Computed values

Q: What does PBEsol+SOC give for Mn5Al6 [Immm]?
A: The density of states within about 0.4 eV of the Fermi level is 0.730 states/eV per atom, the largest spin moment on one atom is 2.503 μB and the largest orbital moment on one atom, in size is 0.035 μB.

Task: estimate the hybrid DFT (HSE06) result for Ta2Sn3S6Se4 [No. 156] (under 1 GPa).
Answer: density of states within about 0.4 eV of the Fermi level 0.207 states/eV per atom

Task: estimate the DFT-PBEsol result for LaYFe2CSi2 [No. 8] (+1.2% [010] uniaxial strain).
Answer: volume 16.0 Å³/atom

Task: estimate the PET-OMat-S (machine-learned potential) result for Rh7Cd [No. 225].
Answer: lowest optical phonon at the zone centre (negative if imaginary) 88.42 cm⁻¹

Q: What does HSEsol give for W4AlGeC2 [No. 187]?
A: The calculated band gap is 0.00 eV.

Task: estimate the DFT-PBEsol result for CsHI2 [No. 140] (-1.5% [100] uniaxial strain).
Answer: volume 40.4 Å³/atom

Q: What does DFT (r2SCAN) give for HfGe2 [Cmcm]?
A: The volume is 17.7 Å³/atom.
Measurements on it find a volume of 18.03 Å³/atom (diffraction).

Q: What does DFT (LDA) give for Ti2Te3 [No. 148] (+3% (10-10) biaxial strain)?
A: The calculated band gap is 0.00 eV.

Task: estimate the DFT (r2SCAN) result for IrPtCuAl3 [No. 25].
Answer: volume 16.4 Å³/atom

Q: What does PET-OMAD-S (machine-learned potential) give for La2IrO5 [No. 87] (under 10 GPa)?
A: The volume is 13.7 Å³/atom.

Task: estimate the DFT (r2SCAN) result for FePbGe [P42/mcm].
Answer: density 9.774 g/cm³, mean distance to the nearest neighbour 2.697 Å, lattice constant a 6.606 Å and lattice constant c 5.227 Å

Task: estimate the DFT-PBEsol result for Ba2Ag4In3Ga [No. 115] (-1% [110] uniaxial strain).
Answer: volume 25.2 Å³/atom

Q: What does WC give for NiCuAl2 [No. 123]?
A: The density of states within about 0.2 eV of the Fermi level is 0.234 states/eV per atom and the mean Fermi velocity is 9.003 10⁵ m/s.

Task: estimate the DFT-PBEsol result for ordered Hf0.5Zr0.5O2 [No. 7].
Answer: calculated band gap 3.90 eV

Task: estimate the PBEsol+DMFT result for MgMnSi [No. 129] (under uniaxial strain of +2.4% in the [001] direction, other dimensions fixed).
Answer: calculated band gap 0.00 eV

Q: What does DFT (r2SCAN) give for Pd2Ga3 [No. 194]?
A: The density of states within about 0.2 eV of the Fermi level is 0.354 states/eV per atom.

Task: estimate the rMS-RPBEl result for Pt2Al3 [No. 164] (+1.2% [0001] uniaxial strain).
Answer: density of states within about 0.2 eV of the Fermi level 0.171 states/eV per atom, energy relative to the unstrained cell 1.835 meV/atom and uniaxial stress, positive in tension 3.050 GPa

Q: What does r2SCAN+D3(BJ) give for C12F8AuN5O3 [C2]?
A: The calculated band gap is 1.58 eV.

Q: What does HISS give for Ni5B2 [No. 65] (spin-restricted)?
A: The volume is 8.9 Å³/atom.

Q: What does DFT (LDA) give for L12 TiPd3 (-1.2% (111) biaxial strain)?
A: The lowest optical phonon at the zone centre (negative if imaginary) is 146.0 cm⁻¹.

Q: What does DFT-PBEsol give for Ba2InP2 [Cmc21] (+1.5% biaxial strain in the (001) plane, other dimensions held) (remark: doubtful)?
A: The density of states within about 0.2 eV of the Fermi level is 0.330 states/eV per atom.

Q: What does SCAN give for P2S2Se [R-3m]?
A: The hole mass (harmonic mean over directions) is 0.411 m_e.

Task: estimate the DFT (r2SCAN) result for AgScInAl [Pmmm] (on the lattice of MgScInAl).
Answer: density of states within about 0.2 eV of the Fermi level 0.527 states/eV per atom and mean Fermi velocity 6.407 10⁵ m/s

Q: What does HSEsol give for Zr3VC2P2 [P-3m1]?
A: The calculated band gap is 0.00 eV.

Task: estimate the DFT-PBEsol result for WFe2Ni [No. 123] (-0.8% (001) biaxial strain).
Answer: net magnetic moment 0.41 μB/atom

Task: estimate the DFT-PBEsol result for NaInSe2 [I-42d] (on the lattice of NaInS2).
Answer: mean electron effective mass 0.19 m_e

Q: What does hybrid DFT (HSE06) give for Pd3Al [I4/mmm]?
A: The density of states within about 0.2 eV of the Fermi level is 0.293 states/eV per atom and the mean Fermi velocity is 8.421 10⁵ m/s.

Q: What does PET-OMat-S (machine-learned potential) give for WRhNi2 [No. 123]?
A: The elastic constant C44 is 118.5 GPa, the Poisson's ratio (Hill average) is 0.354, the longitudinal speed of sound in a polycrystal is 5.085 km/s, the transverse speed of sound in a polycrystal is 2.419 km/s and the elastic Debye temperature is 345.9 K.

Q: What does MACE-MPA-0 (machine-learned potential) give for Ru2Rh2Co [No. 160]?
A: The volume is 13.6 Å³/atom.

Q: What does DFT-PBEsol give for Ir3CuN [No. 221]?
A: The formation energy is 0.61 eV/atom.

Q: What does DFT (r2SCAN) give for LaNbVSi2C [No. 123] (under 15 GPa)?
A: The density of states within about 0.4 eV of the Fermi level is 0.498 states/eV per atom.

Task: estimate the hybrid DFT (HSE06) result for ZrNbPd12Sb2 [No. 139] (+0.8% [100] uniaxial strain).
Answer: density of states within about 0.4 eV of the Fermi level 0.360 states/eV per atom